Calculated properties

Task: estimate the WC result for C1 N4 Si1 Ta4 W4 [C222].
Answer: N(E) within ~0.4 eV of EF 0.448 states/eV per atom

Task: estimate the DFT-PBEsol result for Fe3C [Pnma] (-0.8% biaxial strain in the (001) plane).
Answer: cell volume per atom 9.0 Å³/atom
Experimentally, unstrained Fe3C (Pnma) has a volume of 9.67 Å³/atom (80 K, diffraction).

Q: What does AM05 give for B6 Ba1 [Pm-3m]?
A: The bulk modulus B0 is 149 GPa.

Task: estimate the DFT-PBE result for NaAg3I4 [P-43m].
Answer: unit-cell parameter a 6.748 Å, ρ_calc 4.617 g cm⁻³ and average nearest-neighbor distance ⟨dNN⟩ 2.901 Å

Task: estimate the DFT-PBE result for Ge3Si3N8 [C2] (+2.4% uniaxial strain along [001]) (remark: doubtful).
Answer: hole eff. mass (directional harmonic avg.) 1.411 m_e

Task: estimate the DFT-HSE06 result for I5 Pb2 Rb1 [I4/mcm].
Answer: theoretical minimum vertical band gap 2.708 eV

Task: estimate the r2SCAN+SOC result for cubic perovskite AlBiO3 [Pm-3m] (at 10 GPa).
Answer: cell volume per atom 10.2 Å³/atom

Q: What does GW (G₀W₀@PBE) give for 2H-SiC [P6_3mc] (+0.5% uniaxial strain along [0001])?
A: The theoretical minimum vertical band gap is 4.936 eV.
As measured, unstrained SiC (cubic, F-43m) has a smallest direct gap of 6.0 eV (300 K).